Calculated properties

tetragonal FeCuAl (space group P4/nmm, tetragonal), AFM ↑↑↓↓ by HSE => calculated band gap 0.00 eV
KrF2 (space group I4/mmm), at 4 GPa by r2SCAN+D4 => calculated band gap 3.30 eV
monoclinic Ca2Ni2GaSn3 (space group Cm, monoclinic), at 0.5 GPa by HSE12s => calculated band gap 0.00 eV
orthorhombic CdSnMg2O4 (space group Pmm2, orthorhombic) by PBEsol+SOC => calculated band gap 0.00 eV
triclinic C9H9NO2 (space group P-1, triclinic), -2.4% (001) biaxial strain by DD-RSH-CAM => calculated band gap 5.56 eV
rhombohedral CdGa4Sb4Se (space group R3m, rhombohedral), (0001) in-plane biaxial strain of +1.6%, no out-of-plane cell relaxation by GW (G₀W₀@r2SCAN) => calculated band gap 0.79 eV
triclinic MgAgInSe2S (space group P1, triclinic), P1 ordering, 50% unlike pairs by HSE => calculated band gap 1.49 eV
A15 V3Pt (space group Pm-3n, cubic), at 1.5 GPa by r²SCAN => calculated band gap 0.00 eV; vs measured: V3Pt (Pm-3n) at ambient pressure: band gap 0 eV (a metal, no gap)
AgCu (space group R-3m) by r2SCAN+rVV10 => calculated band gap 0.00 eV
trigonal RbLiMoO4 (space group P31c, trigonal), lattice parameters set to RbLiCrO4 values by RS-DDH => calculated band gap 7.87 eV
orthorhombic Al2Se3 (space group Pna21, orthorhombic) by HSE => calculated band gap 1.87 eV; vs measured: Al2Se3 (defect wurtzite, P63mc): band gap 3.1 eV (300 K)
Ba2N6IBr (space group Pm) by HSE12s => calculated band gap 4.59 eV